First-principles data

| Compound | Symmetry | System | Method | Remark | Result | experiment |
|---|---|---|---|---|---|---|
| ε-Ag₃Sn (100) surface | - | 7.3 Å thick | DFT (PBE) | - | electronic density of states near the Fermi level (within about 0.2 eV) 0.325 states/eV per atom | - |
| CdPd₁₅Si₈ | Cm | - | r2SCAN meta-GGA | - | unit-cell edge length a 12.80 Å; cell parameter along the b axis 7.372 Å; lattice constant c 9.763 Å | - |
| Na₂PdC₂ (11-20) surface | P-3m1 | 6.7 Å thick | HSE06@PBE | - | E_vac − E_VBM 4.84 eV | - |
| r-BN | R3m | - | DFT-LDA | - | mean atomic volume 8.7 Å3/atom | BN (F-43m): volume 5.91 Å³/atom (diffraction) |
| Hf₅TiN₆ | P-3m1 | - | r2SCAN meta-GGA | - | elastic tensor component C33 458.0 GPa; elastic tensor component C44 206.7 GPa; Voigt-Reuss-Hill Poisson ratio ν_VRH 0.244 | - |
| CaBi₂ (001) surface | Cmcm | 11.3 Å thick | AM05 | - | electronic density of states near the Fermi level (within about 0.2 eV) 0.639 states/eV per atom | - |
| Heusler VCo₂Al (110) surface | - | 8.0 Å thick | WC | - | electron work function 4.60 eV | - |
| Fe₅Rh₄Co | P4/m | - | DFT (PBE) | - | unit-cell edge length a 6.638 Å; lattice constant c 2.986 Å | - |
| Hf₃SSe₅ | P3m1 | neutral V(S) center, 36 atoms/cell | PBE+D3(BJ) | doubtful: the moment doesn't fit the electron count, so bands are partly filled on this k-mesh | theoretical HOMO-LUMO gap 0.000 eV | - |
| MnPSe₃ | C2/m | - | SevenNet-0 (machine-learned potential) | doubtful: it includes the strain energy of another functional's geometry | E_f -0.26 eV/atom | - |
| SnSi₄Ge₃C₂ | Imm2 | - | DFT-LDA | - | electronic density of states near the Fermi level (within about 0.4 eV) 0.160 states/eV per atom | - |
| LaCI | - | neutral V(La) center in a sheet, 24-atom cell, μi = μi(pure element) | PET-OMat-S (machine-learned potential) | - | formation enthalpy 4.10 eV | - |
| WSSe | P-6m2 | neutral S-on-W antisite (next to 6 S), 24-atom cell | rev-vdW-DF2 | - | mean outward relaxation of the nearest neighbours around the defect 0.043 Å; maximum host-atom displacement Δr_max 0.073 Å | - |
| monoclinic Cu₂GeS₃ (010) surface | Cc | 11.1 Å thick | PW91 | doubtful: it includes the strain energy of another functional's geometry | surface energy per unit area 0.44 J/m² | - |
| SnPtS2Se2 | Pm | sheet, 2 layers | HSE06@PBE | - | theoretical minimum vertical band gap 1.742 eV | - |
| TaW | P2/m | - | rev-vdW-DF2 | - | electronic density of states near the Fermi level (within about 0.2 eV) 0.751 states/eV per atom | - |
| WMoS₂Te₂ | Cm | sheet, 1 ML | r²SCAN+D3(BJ) | - | energy of cleavage 0.40 J/m² | - |
| PtNiSi | P3m1 | - | r²SCAN+rVV10 | doubtful: it includes the strain energy of another functional's geometry | E_f -0.52 eV/atom | - |
| WSeTe | R3m | sheet, 3 layers thick | DFT-LDA | - | theoretical E_gap 0.45 eV | - |
| Ga2SeS | P-6m2 | neutral F interstitial, 32-atom cell | PBE+D3(BJ) | doubtful | net spin magnetic moment per cell 0.401 μ_B; maximum local spin moment 0.011 μ_B | - |
| Ge₄SSeTe₂ | P2₁/m | sheet, 1 ML | DFT-LDA | - | E_vac − E_VBM 4.70 eV | - |
| clausthalite (PbSe) | - | As(Se) center, 1 in every 16 substituted | optB88-vdW | - | theoretical widest band gap in the vicinity of the Fermi level 0.265 eV; theoretical HOMO-LUMO gap 0.000 eV | undoped PbSe (Fm-3m): band gap 0.28 eV (direct) |
| CuAl₄ (001) surface | Immm | 21.1 Å thick | DFT (PBEsol) | - | electron work function 3.98 eV | - |
| Co2Pt3Ni | C2/m | (100) surface, 6.5 Å film | SevenNet-0 (machine-learned potential) | - | surface energy per unit area 1.70 J/m² | - |
| Cu₄BiAsP₂S₄ | Pm | - | DFT-LDA | - | electronic density of states near the Fermi level (within about 0.4 eV) 0.121 states/eV per atom | - |
| MgS | P63mc | - | DFT (PBEsol) | - | theoretical minimum vertical band gap 3.322 eV | - |
| Zr₂NiZnGe₂ | Immm | - | DFT (PBEsol) | - | E_f -0.73 eV/atom | - |
| GeSb₂S₂Te₂ | - | sheet | r2SCAN meta-GGA | - | theoretical widest band gap in the vicinity of the Fermi level 0.323 eV; theoretical HOMO-LUMO gap 0.323 eV | - |
| RbBr | Immm | Sr(Rb) center, doped with 25% strontium and biaxially strained by +3% in the (110) plane | DFT (PBE) | - | cell parameter along the b axis 5.112 Å; lattice constant c 7.229 Å; ⟨dNN⟩ (dopant site, 6-fold coordination) 3.393 Å | - |
| HfZrCN | R3m | W(Zr) center, 1 in every 7 substituted | PET-OMAD-S (machine-learned potential) | - | substitution energy E_sub 2.95 eV | - |
| beta-Si₃N₄ (0001) surface | - | 5.9 Å thick | PET-MAD-S 1.6 (machine-learned potential) | - | surface energy per unit area 2.89 J/m² | Si3N4 (phase not stated): mean surface energy 1.8 J/m² (clean powder) |
| ZrSnS₃Se | P3m1 | neutral V(Se) center, 24 atoms/cell | r²SCAN+D3(BJ) | doubtful: the moment doesn't fit the electron count, so bands are partly filled on this k-mesh | net spin magnetic moment per cell 1.702 μ_B; maximum local spin moment 0.248 μ_B | - |